At the EAM (force field) level, FeMoCo3Pt3 in Pmm2 (2:2 superlattice) shows a bulk modulus K of 206 GPa.
At the DFT-PBEsol level, CdMg3S4 in Cm shows a directionally averaged hole effective mass (harmonic mean) of 0.609 m₀.
At the DFT-PBE level, Sb3AlAs2P2 in Pmm2 (1 + 1 superlattice) shows a volume of 24.3 Å³ per atom.
According to PET-OMat-S (machine-learned potential), silicon diselenide (SiSe2) in I-42d has a volume of 27.8 Å³ per atom. When SiSe2 (Ibam) is measured, the volume is 28.28 Å³/atom (diffraction).
At the PBE+D2 level, a sheet of boron nitride (BN) (bilayer, 180° twist, N on top of B) shows an IP of 5.87 eV.
According to TPSS, LiTi2O3 in P-3m1 (remark: doubtful: the average over energy may be far from the value at the Fermi level itself, and can even change the other way) has a N(E) within ~0.4 eV of EF of 0.334 states/eV per atom.
According to DFT-PBE, AlInGa2N2As2 in Pmm2 (2 + 2 superlattice) has a calculated Eg of 0.00 eV.
According to DFT-HSE06, a sheet of Zn2PBr (two layers, parallel, Br over Br) has a calculated minimum vertical band gap of 0.957 eV.
At the PET-OMAD-S+D3(BJ) (machine-learned potential) level, Cd3STeSe in Pmm2 (2:2 superlattice) shows an E_f of -0.46 eV/atom.
At the DFT-PBEsol level, NiZnSb in F-43m shows a calculated Eg of 0.00 eV.
According to DFT-PBEsol, Ni2MnFe in P-6m2 (4:4 superlattice) has a magnetic moment per atom of 0.72 μ_B/atom.
At the DFT-r2SCAN level, a sheet of PtSSe (double layer, interlayer rotation 180°, Se–Se eclipsed across the interface) (remark: doubtful) shows an IP of 6.13 eV.
According to MACE-MPA-0 (machine-learned potential), Ru2NiPtGeSi3 in Pm (1:1 superlattice) has an arithmetic mean of the Voigt and Reuss shear moduli of 78.83 GPa, a Young's modulus (Voigt–Reuss–Hill average) of 204.8 GPa, a largest normal-mode wavenumber at the simulation cell's Brillouin-zone center of 364.3 cm-1, a ν (Hill average) of 0.299, an aggregate compressional wave velocity VP of 5.521 km/s and an isotropic aggregate VS of 2.958 km/s.
At the DFT-PBE level, MnFeCo2Pt2Ni2 in Pmmm (2 + 2 superlattice) shows a density ρ of 12.13 g cm⁻³, a mean nearest-neighbor separation of 2.586 angstrom, an a of 3.666 angstrom, a unit cell dimension b of 3.730 angstrom, a lattice parameter c of 14.73 angstrom and a mean interatomic distance between manganese and its 12 nearest neighbouring atoms of 2.624 angstrom.
At the DFT-PBEsol level, tin (Sn) in P63/mmc shows a calculated Eg of 0.00 eV. In experiments on Sn (Fd-3m), the band gap is 0 eV (at an unstated temperature).
According to PET-OMat-S (machine-learned potential), LiCdB2 in P-6m2 (3:3 superlattice) has a volume of 12.7 Å³ per atom.